Computed values

MS2 run on CsCl-type HfRu finished: volume = 16.5 Å3/atom; vs observed: volume = 16.77 Å³/atom (diffraction)
PBE+D3 run on orthorhombic GdScO3 finished: volume = 12.5 Å3/atom; vs observed: volume = 12.47 Å³/atom (diffraction)
HSE06+D3 run on ZnSO4·7H2O [P212121] finished: volume = 8.7 Å3/atom
DFT-LDA run on Ag2MoI4O14 [C2/c] finished: volume = 13.2 Å3/atom; vs observed: volume = 14.80 Å³/atom (293 K, diffraction)
PBE+U run on MgCr2O4 [Cmcm] finished: volume = 9.7 Å3/atom; vs observed: MgCr2O4 (Fd-3m): volume = 10.32 Å³/atom (293 K, diffraction)
HSE06+D3 run on EuB6 [Pm-3m] finished: volume = 10.1 Å3/atom; vs observed: volume = 10.51 Å³/atom (diffraction)
revPBE+D3 run on zinc-blende CdTe [F-43m] finished: volume = 34.1 Å3/atom; vs observed: volume = 34.01 Å³/atom (diffraction)
vdW-DF-cx run on gamma-Sn3N4 finished: volume = 13.3 Å3/atom
DFT (PBEsol) run on NbNi3 [Pmmn] finished: volume = 11.9 Å3/atom; vs observed: volume = 12.32 Å³/atom (diffraction)
vdW-DF-cx run on Sn2P2Se6 [P21/c] finished: volume = 24.7 Å3/atom; vs observed: volume = 25.25 Å³/atom (diffraction)
r2SCAN+D4 run on α-FeP4 [P21/c] finished: volume = 14.2 Å3/atom; vs observed: FeP4 (C2221): volume = 14.13 Å³/atom (diffraction)
SCAN run on Cs2Hg3S4 [Ibam] finished: volume = 29.9 Å3/atom; vs observed: volume = 29.19 Å³/atom (293 K, diffraction)
RPBE run on Pd2TiIn [Fm-3m] finished: volume = 17.3 Å3/atom
vdW-DF2 run on KSi2P3 [C2/c] finished: volume = 24.0 Å3/atom; vs observed: volume = 22.44 Å³/atom (296 K, diffraction)
DFT-LDA run on rock-salt InTe finished: volume = 28.4 Å3/atom; vs observed: volume = 29.22 Å³/atom (diffraction)
B3LYP run on La10OSe14 [I41/acd] finished: volume = 28.3 Å3/atom; vs observed: volume = 26.70 Å³/atom (293 K, diffraction)